Calculated properties

thallium silver chromium chloride Tl2AgCrCl6 (space group C2/m) by r2SCAN+U+rVV10 -> electron mass (at 5° from c) 0.87 m_e, electron mass (at 5° from the normal to the bc plane) 1.0 m_e, electron mass (along b) 1.5 m_e
SrPb2(BO3)2 (space group P-3) by r2SCAN+rVV10 -> electron mass (in the ab plane) 0.90 m_e, electron mass (along c) 5.8 m_e
K2PdCl4 (space group P4/mmm) by r2SCAN+rVV10 -> electron mass (in the ab plane) 0.74 m_e, electron mass (along c) 8.1 m_e
potassium thallium iridium bromide K2TlIrBr6 (space group R-3) by r2SCAN+rVV10 -> electron mass (in the ab plane) 0.51 m_e, electron mass (along c) 0.85 m_e
LaYSb2O8 (space group I-4) by r2SCAN -> electron mass (in the ab plane) 0.46 m_e, electron mass (along c) 0.50 m_e
La2ZrTe5 (space group Pnma) by r2SCAN+rVV10 -> electron mass (along b) 0.58 m_e, electron mass (along c) 0.99 m_e, electron mass (along a) 1.4 m_e
cesium tungsten selenide Cs2WSe4 (space group Pnma) by r2SCAN+rVV10 -> electron mass (along b) 0.88 m_e, electron mass (along a) 1.6 m_e, electron mass (along c) 1.8 m_e
lithium scandium indium sulfide LiScIn4S8 (space group R3m) by r2SCAN -> electron mass (in the ab plane) 0.20 m_e, electron mass (along c) 0.17 m_e
indium oxyfluoride (InOF) (space group Pmmn) by r2SCAN+rVV10 -> electron mass (along b) 0.28 m_e, electron mass (along a) 0.29 m_e, electron mass (along c) 0.33 m_e
lutetium oxycarbonate (Lu2O2(CO3)) (space group Fmm2) by r2SCAN -> electron mass (along c) 1.0 m_e, electron mass (along b) 1.1 m_e, electron mass (along a) 1.6 m_e
Ba(SH)I (space group P63mc) by r2SCAN+rVV10 -> electron mass (in the ab plane) 0.82 m_e, electron mass (along c) 0.67 m_e
bismuth gallium chloride Bi5Ga3Cl12 (space group R-3c) by r2SCAN+rVV10 -> electron mass (in the ab plane) 4.9 m_e, electron mass (along c) 4.8 m_e
lithium calcium lanthanum sulfide LiCaLaS3 (space group Pnma) by r2SCAN -> electron mass (along b) 0.60 m_e, electron mass (along a) 1.2 m_e, electron mass (along c) 1.4 m_e
indium aluminum vanadium oxide In2AlVO6 (space group R3) by r2SCAN+U -> electron mass (in the ab plane) 0.45 m_e, electron mass (along c) 0.90 m_e
calcium protactinium sulfide CaPa2S6 (space group P-31m) by r2SCAN+rVV10 -> electron mass (in the ab plane) 8.1 m_e, electron mass (along c) 25 m_e
NaPbIF2 (space group Cmcm) by r2SCAN -> electron mass (along c) 0.51 m_e, electron mass (along a) 0.77 m_e, electron mass (along b) 1.6 m_e
C12H20N2O5 (space group P-1) by r2SCAN+rVV10 -> electron mass (at 14° from c) 1.7 m_e, electron mass (at 16° from a) 19 m_e
gallium aluminum telluride Ga2AlTe3 (space group C2/m) by r2SCAN+rVV10 -> electron mass (along b) 0.21 m_e, electron mass (at 26° from [101]) 0.40 m_e, electron mass (at 3° from [10−1]) 0.52 m_e
CaAu(SeO3)2 (space group C2/c) by r2SCAN -> electron mass (along b) 4.7 m_e
C12H24N2O2 (space group P21/c) by r2SCAN+rVV10 -> electron mass (at 2° from c) 1.3 m_e, electron mass (along b) 1.8 m_e, electron mass (at 2° from the normal to the bc plane) 9.9 m_e
SrAg2P4O12 (space group P4/nbm) by r2SCAN -> electron mass (in the ab plane) 0.52 m_e, electron mass (along c) 0.47 m_e
barium thorium ruthenium oxide Ba2ThRuO6 (space group C2/m) by r2SCAN -> electron mass (at 26° from [101]) 14 m_e, electron mass (along b) 16 m_e, electron mass (at 9° from [10−1]) 21 m_e
potassium nickel iridium bromide KNiIrBr6 (space group P312) by r2SCAN+U+rVV10 -> electron mass (in the ab plane) 9.9 m_e, electron mass (along c) 4.5 m_e
bismuth telluride (Bi2Te3) (space group C2/m) by r2SCAN+rVV10 -> electron mass (at 7° from [10−1]) 0.060 m_e, electron mass (along b) 1.2 m_e, electron mass (at 14° from [101]) 1.4 m_e; vs measured: Bi2Te3 (rhombohedral tetradymite, R-3m): electron mass = 0.06 m_e (in the basal plane, quantum oscillations)